Simulation summary

Calculations on rhombohedral Mg3Ga2S6 [R3, no. 146] with hybrid DFT (HSE06) yield a computed least direct gap of 3.25 eV. Calculations on rock-salt barium monotelluride with hybrid DFT (HSE06) yield a computed least direct gap of 2.71 eV. Calculations on orthorhombic yttrium monoaluminate with hybrid DFT (HSE06) yield a computed least direct gap of 7.37 eV. With hybrid DFT (HSE06), we obtain for orthorhombic silicon monoselenide [Pmna, no. 53] a computed least direct gap of 1.10 eV and a computed band gap with spin-orbit coupling of 1.09 eV. Calculations on orthorhombic potassium orthonitrate [Pnma, no. 62] with hybrid DFT (HSE06) yield a computed least direct gap of 5.41 eV, a density of 2.60 g/cm³ and an energy above competing phases of -57 meV/atom. Calculations on triclinic Na2Cu5Ge4O14 [P-1, no. 2] with r²SCAN+U yield a computed least direct gap of 2.30 eV and a computed band gap with spin-orbit coupling of 2.30 eV. With hybrid DFT (HSE06), we obtain for tetragonal Mg2SnGeAs4 [I-4, no. 82] a computed least direct gap of 1.44 eV. With r²SCAN+U, we obtain for CaVO2 [C2/m] a computed least direct gap of 2.68 eV. Calculations on orthorhombic SrCa2CdO4 [Cmmm, no. 65] with hybrid DFT (HSE06) yield a computed least direct gap of 4.56 eV. Calculations on orthorhombic BiInO4 [Cmmm, no. 65] with hybrid DFT (HSE06) yield a computed least direct gap of 0.94 eV, a density of 8.12 g/cm³ and an energy above competing phases of 55 meV/atom. With hybrid DFT (HSE06), we obtain for orthorhombic SmAsTe [Pnma, no. 62] (remark: 4f levels left out) a computed least direct gap of 0.52 eV. Calculations on hexagonal SrCa2Y6O12 [P-6, no. 174] with hybrid DFT (HSE06) yield a computed least direct gap of 4.93 eV. Measurements on ZrO2 (monoclinic, P21/c) find a smallest direct gap of 5.3 eV (electron energy loss spectroscopy). Measurements on ZrO2 (phase not stated) find a band gap of 5.83 eV. With hybrid DFT (HSE06), we obtain for monoclinic zirconium(IV) oxide [P2_1/m, no. 11] a computed least direct gap of 5.89 eV and a computed band gap with spin-orbit coupling of 5.89 eV. Calculations on Cu3Mg2SbO6 [R-3c] with hybrid DFT (HSE06) yield a computed least direct gap of 2.53 eV, a density of 5.30 g/cm³ and an energy above competing phases of -46 meV/atom. With hybrid DFT (HSE06), we obtain for cubic Cu(NH3)Cl [I2_13, no. 199] a computed least direct gap of 4.50 eV. Calculations on trigonal yttrium oxyselenide [P-3m1, no. 164] with hybrid DFT (HSE06) yield a computed least direct gap of 3.38 eV, a computed band gap with spin-orbit coupling of 2.99 eV, a density of 5.58 g/cm³ and an energy above competing phases of -79 meV/atom.